Simulation summary

DFT-r2SCAN run on monoclinic NaSm(SeO₃)(SeO₄) (No. 14) finished: mean atomic volume = 13.8 Å^3/atom; vs experiment: volume = 13.85 Å³/atom (diffraction)
DFT-r2SCAN run on monoclinic Na₂NpTiS₄ (No. 10) finished: mean atomic volume = 21.1 Å^3/atom
DFT-r2SCAN run on orthorhombic Ca₃Mg₃Zn₈ (No. 71) finished: mean atomic volume = 20.1 Å^3/atom
DFT-r2SCAN run on orthorhombic CoRh₅ (No. 47) finished: mean atomic volume = 13.4 Å^3/atom
r2SCAN+U run on tetragonal Ni₄GeVO₈ (No. 119) finished: mean atomic volume = 10.1 Å^3/atom
r2SCAN+rVV10 run on MgZn2Cl6 (Ibam) finished: mean atomic volume = 26.6 Å^3/atom
r2SCAN+rVV10 run on orthorhombic Li₂CuIBr₂ (No. 36) finished: mean atomic volume = 25.6 Å^3/atom
r2SCAN+rVV10 run on triclinic USnBr₆ (No. 2) finished: mean atomic volume = 36.2 Å^3/atom